MnNi$_2$Pd$_2$Cu$_3$ [No. 123], SL with (m, n) = (2, 2) by PET-OMat-S (machine-learned potential) (remark: not the ground state) → bulk modulus 142 GPa
Hf$_2$Nb$_2$C$_2$SeS [No. 156], SL with (m, n) = (2, 2) by PET-OMAD-S (machine-learned potential) → bulk modulus 176 GPa
Pd$_3$Pt$_3$Cu$_4$ [No. 10], SL with (m, n) = (1, 1) by DFT-PBEsol → bulk modulus 215 GPa
fluorite-type PtIn$_2$ by DFT (r2SCAN) → bulk modulus 107 GPa
Ag$_2$ScAlO$_4$ [No. 10], SL with (m, n) = (1, 1) by MACE-MPA-0 (machine-learned potential) → bulk modulus 142 GPa
MgHf$_2$ [No. 166] by PET-MAD-S 1.6 (machine-learned potential) → bulk modulus 69 GPa
Hg$_2$SeS [No. 115], SL with (m, n) = (3, 3) by CHGNet 0.3.0 (machine-learned potential) → bulk modulus 47 GPa
CuInSeS [No. 25], SL with (m, n) = (1, 1) by BEEF-vdW → bulk modulus 54 GPa
VAu$_2$ [No. 71] by SevenNet-l3i5 (machine-learned potential) (remark: doubtful: it relaxed to a cell whose proportions differ from the given one's by over 8%) → bulk modulus 142 GPa
MoWSiGe$_3$ [No. 38], SL with (m, n) = (1, 1) by hybrid DFT (HSE06) → bulk modulus 204 GPa
rock salt zirconium(III) nitride [No. 225] by PET-MAD-S 1.6 (machine-learned potential) → bulk modulus 209 GPa [observed: bulk modulus = 248 GPa]
Pt$_2$Al [No. 139] by PET-OMat-S (machine-learned potential) → bulk modulus 199 GPa
AgCu$_2$ [No. 63] by MACE-MPA-0 (machine-learned potential) → bulk modulus 110 GPa
B2 NiMn [Pm-3m] by PET-OMat-S (machine-learned potential) → bulk modulus 162 GPa
TaFe$_4$Zn [No. 216] by DFT-PBEsol → bulk modulus 219 GPa
ZrTiMn$_2$Co$_2$ [No. 115], SL with (m, n) = (2, 2) by DFT (r2SCAN) (remark: doubtful) → bulk modulus 113 GPa
Ti6ZnSn [P4/mmm], 1 + 1 superlattice by MACE-MPA-0 (machine-learned potential) → bulk modulus 103 GPa
Ir$_4$In$_3$Pb$_3$ [No. 13], SL with (m, n) = (2, 2) by DFT-PBEsol → bulk modulus 132 GPa
Sc$_2$Co$_3$Ir$_3$B$_4$ [No. 191], SL with (m, n) = (1, 1) by PET-OMat-S (machine-learned potential) → bulk modulus 231 GPa
Zn2Cd2SSeTe2 [P-4], 2 + 2 superlattice by Stillinger-Weber (force field) → bulk modulus 62 GPa
BaSrOTe [No. 28], SL with (m, n) = (2, 2) by MACE-MPA-0+D3(BJ) (machine-learned potential) → bulk modulus 37 GPa
In$_3$P$_2$As [No. 119] by GFN1-xTB (tight binding) → bulk modulus 62 GPa
MnCo2Al2Ga2 [P4mm], 1 + 1 superlattice by PET-OMat-S (machine-learned potential) → bulk modulus 135 GPa
Ti$_3$GeN [No. 63] by SevenNet-0 (machine-learned potential) → bulk modulus 157 GPa
HfZrB4 [P6/mmm], 2 + 2 superlattice by hybrid DFT (HSE06) → bulk modulus 257 GPa
Cr$_3$Fe$_3$N$_2$ [No. 149], SL with (m, n) = (2, 2) by MACE-MPA-0 (machine-learned potential) → bulk modulus 162 GPa
TaNbS4 [R3m], 1 + 1 superlattice by HSE06+D3(BJ) → bulk modulus 65 GPa
Co$_2$AgSn [No. 123] by MACE-MPA-0 (machine-learned potential) → bulk modulus 109 GPa
VAgAu [No. 8], SL with (m, n) = (1, 1) by PET-OMAD-S (machine-learned potential) → bulk modulus 137 GPa
Ti2TaMoCu2 [P21/m], 2 + 2 superlattice by EAM (force field) → bulk modulus 125 GPa
Sc4Ru2LiCu [P4/nmm], 2 + 2 superlattice by PET-OMat-S (machine-learned potential) → bulk modulus 98 GPa
B4 magnesium monoxide by optB86b-vdW → bulk modulus 115 GPa [observed: MgO (periclase, Fm-3m): bulk modulus = 162 GPa (298 K)]